Computed values

Crystal  Symmetry  System  measured  Functional  Remark  Result
Pd5Ag3  Cmmm  +1.6% uniaxial deformation along [010], cell otherwise fixed  -  SCAN  -  D(E) averaged from about 0.2 eV below to about 0.2 eV above E_F 0.767 states/eV per atom
Cd2Al2Se3Te2  P-3m1  -  -  rVV10  -  formation energy per atom -0.53 eV/atom
TiTeSe2S2  P-1  constrained to the HfTeSe2S2 lattice  -  HSE06+D3(BJ)  -  calculated smallest valence-to-conduction band gap at the same k-point 0.606 eV
YSc2In3Se6  C2/m  -  -  r2SCAN  without LO-TO splitting  ω_max(Γ) 249 cm-1
InSbSSe2  P3m1  -  -  HSE06+D3(BJ)  -  calculated smallest valence-to-conduction band gap at the same k-point 0.721 eV
BaPt4Cd  F-43m  -  -  PET-MAD-S 1.6 (machine-learned potential)  -  lowest ω_opt(Γ) (< 0 if imaginary) 63.20 cm-1
KAgC2  P4/mmm  (110) in-plane biaxial strain of -2.25%  unstrained KAgC2 (P4/mmm): highest zone-centre phonon 1963 cm⁻¹ (Raman)  LDA  without LO-TO splitting  ω_max(Γ) 2088 cm-1
Zr4PtCu  Cmmm  -  -  HSE06  -  calculated band gap 0.00 eV
Au3Ag2  C2/m  (001) in-plane biaxial strain of -2.4%  -  PBEsol  -  D(E) averaged from about 0.2 eV below to about 0.2 eV above E_F 0.279 states/eV per atom; mean in-plane normal stress in the tension-positive convention -3.060 GPa
RbAgTiF6  P312  -  -  HSE06  -  calculated band gap 4.94 eV
In2Ga2AlAs5  I-4m2  -  -  HSE06  -  a-axis lattice constant 4.130 Å; lattice constant c 29.36 Å; volumetric mass density 5.111 g/cm^3; average distance from each atom to its closest neighbor 2.507 Å; shortest Ga nearest-neighbour distance 2.481 Å; maximum distance from Ga to its first-shell neighbors 2.488 Å
ZrAuIn  P63/mmc  -  -  PET-OMAD-S (machine-learned potential)  -  bulk elastic modulus 117 GPa
Ti2ZnNi3Al2  P-4m2  -  -  HSE06  -  calculated band gap 0.00 eV
Cd2ZnSe3  Cc  -  Cd2ZnSe3 (alloy, P63mc): band gap 1.99 eV (295 K, photoluminescence)  revPBE0  -  calculated band gap 2.42 eV
GdSc3In2N6  P3m1  -  -  PET-OMat-S (machine-learned potential)  without LO-TO splitting  ω_max(Γ) 599 cm-1
GaCl (gallium monochloride)  C2/m  -  -  LMBJ  -  calculated band gap 1.71 eV
ZrNi2Si2  I4/mmm  -  -  PET-OMat-S (machine-learned potential)  without LO-TO splitting  ω_max(Γ) 485 cm-1
KLiTlTaSe4  I222  -  -  PET-OMAD-S+D3(BJ) (machine-learned potential)  -  lowest ω_opt(Γ) (< 0 if imaginary) 25.31 cm-1
PtGeTe  P213  -  -  AM05  doubtful: it includes the strain energy of another functional's geometry  formation energy per atom -0.46 eV/atom
Sc2AsPSe6Te2  P1  -  -  HLE16  -  effective mass of electrons 0.64 mₑ
Rb2Li2SSe  P4mm  -  -  PBEsol on HSE06 bands+SOC  -  directionally averaged electron mobility at room temperature 70.78 cm² V⁻¹ s⁻¹; in-plane (basal) electron mobility at room temperature 70.69 cm² V⁻¹ s⁻¹; electron mobility (∥ c, 300 K) 70.96 cm² V⁻¹ s⁻¹
ordered PtS0.5Se0.5  P-4m2  -  -  r2SCAN  -  a-axis lattice constant 3.580 Å; lattice constant c 6.278 Å; volumetric mass density 10.34 g/cm^3; average distance from each atom to its closest neighbor 2.361 Å
Au4Cd2Sn3BiSb2  I-42m  -  -  LDA  -  volume per atom 24.2 Å³ per atom
HfSc3In4  I4/mmm  -  -  PBEsol  without LO-TO splitting  ω_max(Γ) 254 cm-1